Simulation summary

Crystal, Symmetry, Case, observed, Functional, Remark, Result
WO3, P4/nmm, -2% biaxial strain in the (001) plane, -, SevenNet-0 (machine-learned potential), -, lowest zone-centre optic mode frequency (negative when imaginary) -126.4 cm⁻¹
SrSnHfTiO6, F-43m, -, -, PBE+U, -, "calculated direct gap Eg,dir 2.861 eV"
WMoN2, "Pmc21, #26", "biaxial ε∥ = +3%, (100) plane", -, DFT (PBEsol), -, cell volume per atom 10 Å³/atom
MgCdZn2O4, P1, -, -, DFT-LDA, -, formation energy per atom -1.7 eV per atom
Nb3CN2, C2/m, +3.6% uniaxial strain along [001], -, DFT (r2SCAN), -, cell volume per atom 11 Å³/atom
trigonal Te, -, uniaxial strain ∥ [11-20]: -2.25%, -, DFT (PBE), -, lowest zone-centre optic mode frequency (negative when imaginary) 79.46 cm⁻¹
HgMnS2, "Cm, #8", -, -, DFT (PBEsol), -, magnetic moment per atom 0.0 μ_B/atom
YIn2N3, "P-3m1, #164", -, -, DFT (PBEsol), -, "calculated direct gap Eg,dir 0.893 eV"
La5YO9, P3m1, -, -, SevenNet-0 (machine-learned potential), -, elastic tensor component C44 48.26 GPa; VRH Poisson's ratio 0.400; vL (polycrystal) 4.757 km s⁻¹; transverse acoustic velocity vT in polycrystalline form 1.939 km s⁻¹; Debye temperature from elastic constants 258.4 K
NbWMo2Ge8, "Pmmm, #47", -, -, DFT (PBEsol), -, length of lattice vector a 3.311 Å; unit-cell parameter b 6.635 Å; cell parameter along the c axis 8.259 Å; crystal density 9.606 g cm⁻³; average nearest-neighbor distance 2.685 Å
Mg2PtO4, "Imma, #74", "-2.25% uniaxial deformation along [001], cell otherwise fixed", -, DFT-LDA, -, average nearest-neighbor distance 1.967 Å; shortest O–neighbor distance in the first coordination shell 1.917 Å; longest O bond length in the first coordination shell 2.067 Å
Pb3HfZrTiO9, "P3m1, #156", -, -, DFT (r2SCAN), -, reciprocal of the direction-averaged inverse hole effective mass 0.718 m₀
NiAgAl3, "P3m1, #156", "biaxial ε∥ = +1.2%, (0001) plane", -, r2SCAN+rVV10, -, cell volume per atom 16 Å³/atom
ZnSnS2, P4/nmm, at 2 GPa, -, DFT-LDA, -, density of states within about 0.2 eV of the Fermi energy 0.219 states/eV per atom
TaNb2VO10, "Pm, #6", uniaxial strain ∥ [100]: -1.5%, -, MS2, -, "calculated direct gap Eg,dir 2.417 eV"
α-quartz GeO2, P3221, -, "volume 13.54 Å³/atom (298 K, diffraction)", rigid-ion Morse (force field), -, cell volume per atom 17 Å³/atom
Co3Sn2O8, "P21/c, #14", -, -, PBE+U, -, magnetic moment per atom 0.7 μ_B/atom
MgPbZnS3, P3m1, -, -, DFT (PBEsol), -, crystal density 5.607 g cm⁻³; average nearest-neighbor distance 2.627 Å; length of lattice vector a 3.766 Å; cell parameter along the c axis 9.479 Å; mean bond length between the Pb site and its 6 nearest neighbours 2.910 Å
PtCuAl, "Imm2, #44", -, -, PET-OMat-S (machine-learned potential), -, polycrystalline shear modulus in the Voigt-Reuss-Hill approximation 55.61 GPa; Young's modulus (Voigt–Reuss–Hill average) 149.9 GPa; VRH Poisson's ratio 0.347; vL (polycrystal) 4.558 km s⁻¹; transverse acoustic velocity vT in polycrystalline form 2.203 km s⁻¹; Debye temperature from elastic constants 307.4 K
Ta2O5, Cmmm, -, "Ta2O5 (Amm2): band gap 4.0 eV (powder, diffuse reflectance)", PBE+rVV10L, -, "calculated direct gap Eg,dir 2.803 eV"
hexagonal CdTe, -, -, CdTe (F-43m): volume 34.01 Å³/atom (diffraction), BLYP, -, cell volume per atom 39 Å³/atom
corundum-type In2O3, "R-3c, #167", -, volume 12.61 Å³/atom (diffraction), PBE+D3(BJ), -, cell volume per atom 13 Å³/atom
Pb3C2Ge, Cm, -, -, DFT (PBEsol), -, density of states within about 0.4 eV of the Fermi energy 0.188 states/eV per atom
MgZn6O7, "Cm, #8", "biaxial ε∥ = +1%, (001) plane", -, DFT (PBE), -, CBM effective mass 0.17 m₀
Hf5ZrN6, P2/m, -, -, PET-MAD-S 1.6 (machine-learned potential), -, lowest zone-centre optic mode frequency (negative when imaginary) 102.0 cm⁻¹
gamma-MgH2, "Pbcn, #60", Pbcn starting configuration, -, DFT (PBEsol), -, static relative permittivity 12
WN, P63mc, -, "WN (P-6m2): bulk modulus 342 GPa (powder, hydrostatic volume compression)", DFT (PBEsol), -, bulk modulus B 322 GPa
La3BiO4Cl4, "I4mm, #107", -, -, vdW-DF-C09, -, calculated band gap 3.8 eV
In2Ga2P3As, Pm, on the lattice of In2Al2P3As, -, DFT (PBEsol), -, average nearest-neighbor distance 2.430 Å; mean bond length between the Ga site and its 4 nearest neighbours 2.428 Å
HfSi4C5, "I-4m2, #119", -, -, DFT (PBE), without LO-TO splitting, highest-frequency Γ mode without LO–TO splitting 859 cm⁻¹
Na2SnSe3, "P-1, #2", -, "Na2SnSe3 (orthorhombic): density 3.86 g/cm³ (single crystal, calculated from X-ray cell)", DFT (PBEsol), -, crystal density 4.215 g cm⁻³; average nearest-neighbor distance 2.654 Å; length of lattice vector a 6.013 Å; unit-cell parameter b 6.934 Å; cell parameter along the c axis 8.316 Å; average Na-site bond length (first coordination sphere) 3.338 Å
NiVBi2O8, Imm2, -, -, PBE+U, -, maximum spin magnetic moment on a single atom 1.790 μ_B